DFT results

Calculations on orthorhombic AgCNS with DFT-HSE06 yield a V/N of 22 Å^3/atom. Experiment gives it a volume of 20.16 Å³/atom (diffraction).
With DFT-r2SCAN, we obtain for hexagonal ScInS2 in P63/mmc, No. 194 (+1% biaxial strain in the (10-10) plane) a V/N of 23 Å^3/atom.
Calculations on monoclinic Ta2Nb7 in C2/m, No. 12 (at 2 GPa) with PET-OMAD-S (machine-learned potential) yield a V/N of 17 Å^3/atom.
With DFT-PBEsol, we obtain for Cd5SnS5Se in Pm a V/N of 21 Å^3/atom.
With DFT-r2SCAN, we obtain for monoclinic UZr2O6 in C2/m, No. 12 a V/N of 14 Å^3/atom.
Calculations on monoclinic Cd2HgS3 in Cc, No. 9 with DFT-r2SCAN yield a V/N of 26 Å^3/atom.
With DFT (LDA), we obtain for BaPbTe2 in P4/mmm a V/N of 37 Å^3/atom.
Calculations on trigonal InSiS3 in P-31m, No. 162 (+2% uniaxial strain along [1-100]) with MACE-MPA-0+D3(BJ) (machine-learned potential) yield a V/N of 22 Å^3/atom.
With CHGNet 0.3.0 (machine-learned potential), we obtain for rhombohedral Gd2C in R-3m, No. 166 a V/N of 24 Å^3/atom.
Calculations on tetragonal NbWGe in P4/nmm, No. 129 with revTPSS yield a V/N of 16 Å^3/atom.
With DFT-PBEsol, we obtain for orthorhombic WMoIr2Co4 in Amm2, No. 38 a V/N of 12 Å^3/atom.
With DFT (LDA), we obtain for Cu7In in Fm-3m a V/N of 12 Å^3/atom.
With LAK, we obtain for Rb2CaBr4 in I4/mmm a V/N of 39 Å^3/atom.
Calculations on monoclinic K2PbCd2Te4 in C2/m, No. 12 (+2% uniaxial strain along [100]) with DFT-PBEsol yield a V/N of 35 Å^3/atom.
Calculations on trigonal NbCr3Al2C2 in P3m1, No. 156 (-1% biaxial strain in the (0001) plane) with DFT-PBEsol yield a V/N of 12 Å^3/atom.
With MACE-MPA-0+D3(BJ) (machine-learned potential), we obtain for tetragonal XeF2 in I4/mmm, No. 139 (at 8 GPa) a V/N of 17 Å^3/atom.
With DFT-r2SCAN, we obtain for tetragonal CoZr4N5 in I4/m, No. 87 (spins alternating (001) planes) a V/N of 12 Å^3/atom.
With vdW-DF, we obtain for monoclinic K3AsP2 in C2/c, No. 15 (+1.6% uniaxial strain along [100]) a V/N of 35 Å^3/atom.
Calculations on wurtzite-stannite Cu2ZnSiSe4 (at 0.5 GPa) with DFT-PBEsol yield a V/N of 21 Å^3/atom.
Calculations on Ta4Mo3 in C2/m (-0.5% biaxial strain in the (001) plane) with EAM (force field) yield a V/N of 17 Å^3/atom.
Calculations on cubic PbSe in Pm-3m, No. 221 with DFT-r2SCAN yield a V/N of 27 Å^3/atom. In the lab, PbSe (Fm-3m) shows a volume of 28.67 Å³/atom (298 K, diffraction).
Calculations on monoclinic C7H3F2N in P21/m, No. 11 (at 1.5 GPa) with r²SCAN+D3(BJ)-ATM yield a V/N of 10 Å^3/atom. Experimentally, C7H3F2N (P21/m) at ambient pressure has a volume of 11.80 Å³/atom (172 K, diffraction).
With PET-OMat-S (machine-learned potential), we obtain for monoclinic Mg2Pd5Ag3Au2 in Cm, No. 8 (at 5 GPa) a V/N of 16 Å^3/atom.
With DFT-PBEsol, we obtain for tetragonal Ru2Co11NiZn2 in I4/mmm, No. 139 (-1% biaxial strain in the (001) plane) a V/N of 11 Å^3/atom.